Computed values

* Cl6NiSn in R-3: optB88-vdW atomic volume 22 Å^3/atom
* MoO3 in Cmcm, +0.8% biaxial strain parallel to (100): WC (remark: doubtful: the gap is so narrow that the bands may be crossed or inverted) calculated bandgap energy 0.0 eV [measured: unstrained MoO3 (orthorhombic alpha-MoO3, Pnma): band gap 3.2 eV]